{"compound": "orthorhombic BaO₆PbZr₂", "space_group": "Pmm2", "method": "GW (G0W0@PBEsol)", "calculated band-gap energy [eV]": 4.34}
{"compound": "tetragonal strontium zirconate", "space_group": "I4/mcm", "method": "PW91", "remark": "doubtful: it includes the strain energy of another functional's geometry", "formation energy from the elements [eV atom⁻¹]": -3.47, "experiment": "SrZrO3 (Pnma): formation enthalpy = -422.6 kcal/mol (298 K)"}
{"compound": "tetragonal Cs₂I₆Pd", "space_group": "I4/mmm", "method": "HSE", "calculated lowest direct bandgap [eV]": 1.523}
{"compound": "hexagonal B₂PrRu₃", "space_group": "P6/mmm", "system": "-2% biaxial strain in the (0001) plane", "method": "GGA-PBEsol", "atomic volume [A^3/atom]": 12.5, "experiment": "unstrained B2PrRu3 (P6/mmm): volume = 13.32 Å³/atom (diffraction)"}
{"compound": "trigonal ordered Si₀.₅Ge₀.₅", "space_group": "P3̄m1", "system": "-4.5% uniaxial strain along [0001], other dimensions held", "method": "Tersoff (force field)", "ΔE vs. the undeformed cell [meV per atom]": 25.26, "uniaxial normal stress (compression negative) [GPa]": -8.686}
{"compound": "hexagonal ReS₂Se₂W", "space_group": "P6̄m2", "method": "DFT-LDA", "mean density of states in a window of roughly ±0.2 eV centred on EF [states/eV per atom]": 0.518, "maximum local spin moment [μB]": 0.000}
{"compound": "ZrTa3C4", "space_group": "R-3m", "method": "r²SCAN", "mean density of states in a window of roughly ±0.2 eV centred on EF [states/eV per atom]": 0.271}
{"compound": "monoclinic ordered Sn₀.₂Si₀.₈", "space_group": "C2/m", "system": "on the lattice of GeSi4", "method": "RPBE", "mean density of states in a window of roughly ±0.2 eV centred on EF [states/eV per atom]": 0.069}
{"compound": "Fe2Co3Ni3", "space_group": "P4mm", "method": "SCAN", "magnetic moment per atom [μB per atom]": 1.65}
{"compound": "monoclinic AsGa₂In₂PSb₂", "space_group": "Pm", "method": "PET-OMat-S+D3(BJ) (machine-learned potential)", "formation energy from the elements [eV atom⁻¹]": -0.10}
{"compound": "Sc4In3YN8", "space_group": "Pm", "system": "-1.6% biaxial strain in the (001) plane", "method": "r²SCAN", "first-shell In bond distance (max.) [Å]": 2.355, "strain perpendicular to the (001) plane [%]": 0.810}
{"compound": "cubic Cl₆KRbTi", "space_group": "F4̄3m", "system": "+1% uniaxial strain along [001], other dimensions held", "method": "GGA-PBEsol", "ΔE vs. the undeformed cell [meV per atom]": 0.006, "uniaxial normal stress (compression negative) [GPa]": 0.210}
{"compound": "hexagonal ordered TiSi₀.₅Ge₀.₅", "space_group": "P6̄m2", "system": "-2.4% biaxial strain in the (0001) plane", "method": "r²SCAN", "remark": "doubtful", "mean density of states in a window of roughly ±0.2 eV centred on EF [states/eV per atom]": 0.368}
{"compound": "WMo3SeTe7", "space_group": "P3m1", "system": "+1.5% biaxial strain in the (0001) plane", "method": "r2SCAN+rVV10", "a [Å]": 3.561, "length of lattice vector c [Å]": 27.93, "crystal density [g/cm3]": 7.818, "average nearest-neighbor distance [Å]": 2.702, "shortest center-to-vertex distance in the Te coordination polyhedron [Å]": 2.723, "first-shell Te bond distance (max.) [Å]": 2.734}
{"compound": "ScNbO4", "space_group": "Cmmm", "method": "GGA-PBE", "first-shell Nb bond distance (max.) [Å]": 2.029}
{"compound": "cubic barium aluminum tantalate", "space_group": "Fm3̄m", "method": "r2SCAN+rVV10", "formation energy from the elements [eV atom⁻¹]": -3.38}
{"compound": "rhombohedral IPZn₂", "space_group": "R3m", "system": "at 0.5 GPa", "method": "GGA-PBEsol", "ΔV/V0 [%]": -1.708}
{"compound": "orthorhombic Mo₅Nb₂", "space_group": "Fmmm", "system": "+1% uniaxial strain along [100]", "method": "GGA-PBEsol", "a [Å]": 3.195, "length of lattice vector b [Å]": 4.489, "length of lattice vector c [Å]": 31.14, "crystal density [g/cm3]": 9.896, "average nearest-neighbor distance [Å]": 2.707, "shortest center-to-vertex distance in the Mo coordination polyhedron [Å]": 2.682}
{"compound": "tetragonal As₄InSc₂Y", "space_group": "I4/mmm", "method": "PET-MAD-S 1.6 (machine-learned potential)", "remark": "without LO-TO splitting", "highest Γ-point phonon frequency [cm⁻¹]": 232}
{"compound": "monoclinic GeSe₄W", "space_group": "P2/m", "method": "vdW-DF", "mean density of states in a window of roughly ±0.2 eV centred on EF [states/eV per atom]": 0.336}
{"compound": "cubic As₄Ge₃", "space_group": "I4̄3d", "system": "+1.6% biaxial strain in the (001) plane, other dimensions held", "method": "r²SCAN", "calculated band-gap energy [eV]": 0.00}
{"compound": "orthorhombic BiBr₂CrS₂", "space_group": "Pmm2", "system": "+2.4% uniaxial strain along [010]", "method": "rev-vdW-DF2", "first-shell Br bond distance (max.) [Å]": 2.911, "mean ε_trans [%]": -1.108}
{"compound": "orthorhombic Ge₄NbTi", "space_group": "F222", "system": "at 10 GPa", "method": "GGA-PBE", "atomic volume [A^3/atom]": 15.4}
{"compound": "orthorhombic Al₃As₃InSb", "space_group": "Ima2", "method": "GGA-PBEsol", "crystal density [g/cm3]": 4.388, "average nearest-neighbor distance [Å]": 2.514, "a [Å]": 8.346, "length of lattice vector b [Å]": 8.334, "length of lattice vector c [Å]": 11.80, "average In-site bond length (4 nearest neighbors) [Å]": 2.654}
{"compound": "anatase hafnium oxide", "method": "GGA-PBE", "a [Å]": 4.005, "length of lattice vector c [Å]": 10.58, "crystal density [g/cm3]": 8.238, "average nearest-neighbor distance [Å]": 2.066, "shortest center-to-vertex distance in the O coordination polyhedron [Å]": 2.066, "first-shell O bond distance (max.) [Å]": 2.137, "experiment": "HfO2 (phase not stated): density = 10.108 g/cm³ (X-ray diffraction)"}
{"compound": "monoclinic Co₃PtRu₂Ta₂", "space_group": "C2/m", "method": "MACE-MPA-0 (machine-learned potential)", "incompressibility [GPa]": 263}
{"compound": "MnP-type IrSi", "space_group": "Pnma", "method": "r²SCAN", "lowest optical phonon frequency at Γ (imaginary shown as negative) [cm⁻¹]": 86.64}
{"compound": "monoclinic As₄Li₇Nb", "space_group": "C2/c", "method": "GGA-PBEsol", "formation energy from the elements [eV atom⁻¹]": -0.66}
{"compound": "orthorhombic CNNbW", "space_group": "Pmn2₁", "method": "optB86b-vdW", "mean density of states in a window of roughly ±0.4 eV centred on EF [states/eV per atom]": 0.135}
{"compound": "cubic Cu₂Mg", "space_group": "Fd3̄m", "system": "at 5 GPa", "method": "GGA-PBEsol", "a [Å]": 6.842, "crystal density [g/cm3]": 6.278, "average nearest-neighbor distance [Å]": 2.558, "shortest center-to-vertex distance in the Cu coordination polyhedron [Å]": 2.419, "first-shell Cu bond distance (max.) [Å]": 2.419, "ΔV/V0 [%]": -4.228, "experiment": "Cu2Mg (Fd-3m) at ambient pressure: a = 7.021 Å (diffraction), density = 5.7924 g/cm³ (single crystal, 200 K)"}
{"compound": "monoclinic ClCu₂N", "space_group": "C2", "system": "on the lattice of Cu2NBr", "method": "GGA-PBEsol", "calculated band-gap energy [eV]": 0.00}
{"compound": "PbGe7", "space_group": "Pmm2", "method": "GGA-PBE", "atomic volume [A^3/atom]": 26.0}